Calculated properties

hexagonal close-packed nickel by PBE (remark: doubtful: it includes the strain energy of another functional's geometry) → total energy with respect to the face-centered cubic phase 28.34 meV per atom
LaFeO3 (space group R-3c), started as R3c by PBE → DOS near EF (about ±0.2 eV) 0.475 states/eV per atom, DOS spin polarization near EF -60.42 %, highest spin magnetic moment among all atomic sites 2.956 Bohr magnetons [expt.: LaFeO3 (Pnma): ordered moment = 4 μB (for Fe, 290 K, neutron powder diffraction)]
HfN (space group P63/mmc), +0.8% uniaxial strain along [0001] by PBE (remark: without LO-TO splitting) → highest phonon wavenumber at q = 0 (without LO–TO splitting) 628 cm^-1
lead(II) titanate (PbTiO3) (space group Pm-3m), on the lattice of CaTiO3 by PBE → mean nearest-neighbour (NN) spacing 2.100 angstrom, mean Pb-site bond distance (CN = 12) 2.742 angstrom
HfVSe4 (space group P2/m) by PBE+D3(BJ) → DOS spin polarization near EF 69.59 %, highest spin magnetic moment among all atomic sites 1.231 Bohr magnetons
Pb2Si3C5 (space group Cm) by PBE → hole effective mass (harmonic mean over directions) 0.549 m_0
AlGaInN3 (space group P3m1) by MACE-MPA-0 (machine-learned potential) → Hill-averaged shear modulus GH 80.68 GPa, Hill Young's modulus EH 206.4 GPa, elastic stiffness coefficient c11 292.0 GPa, elastic stiffness coefficient c12 98.40 GPa, elastic stiffness coefficient c13 74.34 GPa, elastic stiffness coefficient c33 324.6 GPa
ordered ScSbS1.5TeSe0.5, 2D slab by PBEsol → electron effective mass m* 0.58 m_0